Calculated properties

We ran r2SCAN+U on CaMo2O4 [I41/amd] and found that its net magnetic moment is 0.00 μB per atom.

When CuNb$_3$O$_8$ [P2$_1$/c] is calculated with r2SCAN+rVV10, the net magnetic moment is 0.00 μB per atom.

When Ti$_3$SnO$_7$ [P2$_1$/m] is calculated with r2SCAN meta-GGA, the net magnetic moment is 0.00 μB per atom.

We ran r2SCAN meta-GGA on LuFe4B [P6/mmm] and found that its net magnetic moment is 1.40 μB per atom. As measured, LuFe4B (P6/mmm) has a saturation moment per atom of 0.87 μB (CeCo4B type, 4.2 K).

When KZnSb [P4/nmm] is calculated with r2SCAN+rVV10, the net magnetic moment is 0.00 μB per atom.

When cubic perovskite SrFeO3 [Pm-3m] is calculated with r2SCAN+rVV10, the net magnetic moment is 0.78 μB per atom. Experiment gives it a saturation moment per atom of 0.7 μB (in a saturating field, 4 K, pulsed-field magnetization along [111]).

We ran r2SCAN meta-GGA on CaNi$_2$O$_4$ [Cmcm] (remark: the magnetic order is undecided) and found that its net magnetic moment is 0.29 μB per atom.

We ran r2SCAN meta-GGA on La7Ga16OsO36 [Cm] (remark: the magnetic order is undecided) and found that its net magnetic moment is 0.02 μB per atom.

We ran r2SCAN+rVV10 on Na$_3$AlTe$_3$ [P2$_1$/c] and found that its net magnetic moment is 0.00 μB per atom.

When VCr3Ga2C2 [P3m1] is calculated with r2SCAN meta-GGA, the net magnetic moment is 0.00 μB per atom.

We ran r2SCAN meta-GGA on Nb$_3$Fe$_8$Pt [R3m] and found that its net magnetic moment is 1.42 μB per atom.

When CaYAlO$_4$ [Cmcm] is calculated with r2SCAN meta-GGA, the net magnetic moment is 0.00 μB per atom.